rock-salt RbBr (at a pressure of 4.5 GPa) was studied in GGA-PBEsol, where its volume equals 33.0 Å³ per atom. When RbBr (Fm-3m) at ambient pressure is measured, the volume is 40.65 Å³/atom (diffraction).
Within GGA-PBEsol, aurostibite (AuSb₂) (at a pressure of 8 GPa) is found to have a volume of 22.9 Å³ per atom. In experiments on AuSb2 (Pa-3) at ambient pressure, the volume is 24.60 Å³/atom (diffraction).
AlInO₃ (space group R3m) (+2.4% (0001) biaxial strain) was studied in PW91, where its volume equals 11.7 Å³ per atom.
Within PET-OMat-S (machine-learned potential), HfTi₂CN₂ (space group P3m1) is found to have a volume of 10.6 Å³ per atom.
Within r2SCAN+D3(BJ), antifluorite Na₂Se (+1% (001) biaxial strain) is found to have a volume of 25.7 Å³ per atom. As measured, unstrained Na2Se (Fm-3m) has a volume of 26.31 Å³/atom (diffraction).
Ba2ZnN2 (space group I4/mmm) was studied in r²SCAN, where its volume equals 22.5 Å³ per atom. Measurements on it find a volume of 22.51 Å³/atom (diffraction).
ScAuO2 (space group P63/mmc) was studied in PET-MAD-S 1.6 (machine-learned potential), where its volume equals 13.9 Å³ per atom.
Tc (space group Fm-3m) was studied in PET-OMAD-S (machine-learned potential), where its volume equals 14.1 Å³ per atom. As measured, Tc (P63/mmc) has a volume of 14.30 Å³/atom (diffraction).
Within r²SCAN, α-AlLiO₂ is found to have a volume of 8.0 Å³ per atom. When AlLiO2 (P41212) is measured, the volume is 10.43 Å³/atom (345 K, diffraction).
ScGaPAs (space group R3m) was studied in DFT-LDA, where its volume equals 23.6 Å³ per atom.
cubic SrF₂ (-1.2% (001) biaxial strain) was studied in PBE+D3(BJ), where its volume equals 16.1 Å³ per atom. Measurements on unstrained SrF2 (Fm-3m) find a volume of 15.54 Å³/atom (diffraction).
GaBAs₂ (space group P-4m2) was studied in PET-OMat-S (machine-learned potential), where its volume equals 18.5 Å³ per atom.
Within revPBE+D3, zinc-blende SiC (+2% (110) biaxial strain) is found to have a volume of 10.9 Å³ per atom. Experiment gives unstrained SiC (F-43m) a volume of 10.35 Å³/atom (diffraction).
Within GGA-PBEsol, InAu₂Hf (space group Fm-3m) is found to have a volume of 18.7 Å³ per atom. In experiments on it, the volume is 17.28 Å³/atom (diffraction).
Within GGA-PBEsol, MoVC (space group R3m) is found to have a volume of 11.5 Å³ per atom.
zinc-blende GaP was studied in DFT-LDA, where its volume equals 20.1 Å³ per atom. Experiment gives it a volume of 20.24 Å³/atom (diffraction).